1. AgCs<sub>2</sub>SbI<sub>6</sub> (No. 123): LAK volume per atom 46.3 A^3/atom
2. potassium mercury arsenide (KHgAs) (No. 194), neutral arsenic vacancy defect (VAs), 24-site supercell: HSE calculated highest occupied to lowest unoccupied eigenvalue gap 0.000 eV
3. tin magnesium zinc oxide (Sn<sub>6</sub>MgZnO<sub>8</sub>) (No. 1): LDA+U average electron effective mass 0.45 m₀
4. B2 CdSc, (110) surface plane, 9.9 Å thick layer: WC density of electronic states g(E) within roughly 0.2 eV on either side of the Fermi level 1.426 states/eV per atom
5. Ti2HfCN2 (I4/mmm), (110) surface, 8.8 Å film: r²SCAN density of electronic states g(E) within roughly 0.2 eV on either side of the Fermi level 0.286 states/eV per atom
6. InGaO3 (R32), neutral In vacancy, 40-atom cell, from the pure elements: GGA-PBEsol defect formation energy 7.94 eV
7. zinc-blende AlAs (F-43m), (110) surface, 8.1 Å film: LDA calculated minimum direct band gap 1.600 eV [experiment: bulk AlAs (zincblende, F-43m): smallest direct gap 3.02 eV (300 K, earlier measurement quoted from literature)]
8. RuTiZrSr<sub>3</sub>O<sub>9</sub> (No. 156): MACE-MPA-0 (machine-learned potential) enthalpy of formation -2.86 eV atom⁻¹
9. In<sub>3</sub>AsSb<sub>2</sub> (No. 156), (11-20) surface plane, 4.5 Å thick layer: GGA-PBEsol surface energy σ 0.38 J/m^2
10. PtPd<sub>2</sub> intermetallic (No. 164), cobalt on the platinum site (CoPt), 1 of 9 replaced: GGA-PBEsol substitutional energy 0.19 eV
11. Nb<sub>3</sub>CN<sub>2</sub> (No. 187), (11-20) surface plane, 4.5 Å thick layer: GGA-PBE surface energy σ 2.77 J/m^2
12. GePb<sub>2</sub>SiC<sub>3</sub>Sn (No. 25): r²SCAN mass density 7.606 g cm⁻³, average nearest-neighbour interatomic distance 2.144 Å, unit-cell edge length a 3.756 Å, b lattice parameter 7.261 Å, unit-cell edge length c 5.363 Å, average distance between Si and its 2 nearest neighbours 1.938 Å
13. beta-ZrNCl, isolated sheet, layer count 2: rev-vdW-DF2 cleavage energy E<sub>cl</sub> 0.24 J/m^2
14. Hf3Zr2 (C2/m): LDA density of electronic states g(E) within roughly 0.2 eV on either side of the Fermi level 0.904 states/eV per atom
15. Hf<sub>2</sub>N<sub>2</sub>O (No. 15), (001) surface plane, 7.2 Å thick layer: LDA (remark: doubtful: it includes the strain energy of another functional's geometry) surface energy σ 1.38 J/m^2
16. Ta2O5 (Cmmm): vdW-DF2 volume per atom 14.6 A^3/atom [experiment: Ta2O5 (Pmmm): volume 12.73 Å³/atom (diffraction)]
17. trigonal BaSi<sub>2</sub>: GGA-PBE unit-cell edge length a 4.071 Å, unit-cell edge length c 5.342 Å, mass density 4.191 g cm⁻³, average nearest-neighbour interatomic distance 2.735 Å, shortest interatomic distance 2.448 Å [experiment: a = 4.047, c = 5.33 Å (experimental value quoted from Evers), density 4.26 g/cm³ (high-pressure form, EuGe2 type)]
18. Ti3NbN4 (R-3m): LDA volume per atom 9.4 A^3/atom
19. V<sub>2</sub>ZnAl intermetallic (No. 123): PW91 (remark: doubtful) mean Fermi speed 2.778 10⁵ m/s
20. GeBi<sub>2</sub>S<sub>2</sub>Te<sub>2</sub> (No. 160), isolated sheet, number of layers: 1: rev-vdW-DF2 enthalpy of formation -0.25 eV atom⁻¹
21. BAs (No. 194), isolated sheet, number of layers: 1: r²SCAN+rVV10 calculated minimum direct band gap 0.977 eV [experiment: bulk BAs (zinc blende, F-43m): smallest direct gap 4.12 eV (300 K, spectroscopic ellipsometry)]
22. Al<sub>6</sub>As<sub>4</sub>PSb (No. 8): GGA-PBE unit-cell edge length a 21.20 Å, b lattice parameter 4.084 Å, unit-cell edge length c 7.084 Å
23. hafnium zirconium titanium silicide (HfZr<sub>2</sub>TiSi<sub>4</sub>) (No. 6), niobium on the zirconium site (NbZr) (site 1 of 2), dopant: Nb, 25%: GGA-PBE unit-cell edge length a 5.206 Å, b lattice parameter 3.748 Å, unit-cell edge length c 6.819 Å, average of the 7 shortest interatomic distances from the doping site 2.688 Å, volume change per atom -1.894 %
24. cobalt magnesium oxide (CoMg<sub>4</sub>O<sub>5</sub>) (No. 71): rigid-ion Morse (force field) Hill-averaged shear modulus G<sub>H</sub> 99.87 GPa, Young's modulus (Voigt–Reuss–Hill average) 249.8 GPa, maximum zone-centre phonon frequency ω<sub>max</sub> of the modelled cell 670.4 cm⁻¹
25. ordered In<sub>0.5</sub>Ga<sub>0.5</sub>N (No. 8), (010) surface plane, 6.8 Å thick layer: r²SCAN ionization potential (IP) 5.68 eV
26. A15 Nb3Si (Pm-3n): LDA (remark: doubtful: the average over energy may be far from the value at the Fermi level itself, and can even change the other way) density of electronic states g(E) within roughly 0.4 eV on either side of the Fermi level 1.003 states/eV per atom
27. cobalt aluminum oxide (CoAlO<sub>3</sub>) (No. 148), (0001) surface plane, 17.1 Å thick layer: GGA-PBEsol electron affinity χ 5.23 eV
28. Ta4WC5 (Immm), (010) surface, 6.6 Å film: PET-OMat-S (machine-learned potential) surface energy σ 1.04 J/m^2
29. Ga<sub>3</sub>Al<sub>3</sub>As<sub>3</sub>Bi<sub>2</sub>Sb (No. 8), (010) surface plane, 12.8 Å thick layer: GGA-PBE calculated energy band gap 0.55 eV
30. lithium calcium niobium oxide (Li<sub>2</sub>CaNb<sub>2</sub>O<sub>7</sub>) (No. 63): GGA-PBEsol volume per atom 11.4 A^3/atom
31. MoTaS<sub>2</sub>Se<sub>2</sub> (No. 156), neutral sulfur vacancy defect (VS) (next to 3 Mo), 24-atom supercell, referenced to the pure elements: PBE+D3(BJ) defect formation energy 3.65 eV
32. orpiment (As2S3) (P21/c): rev-vdW-DF2 volume per atom 22.7 A^3/atom [experiment: volume 23.14 Å³/atom (diffraction)]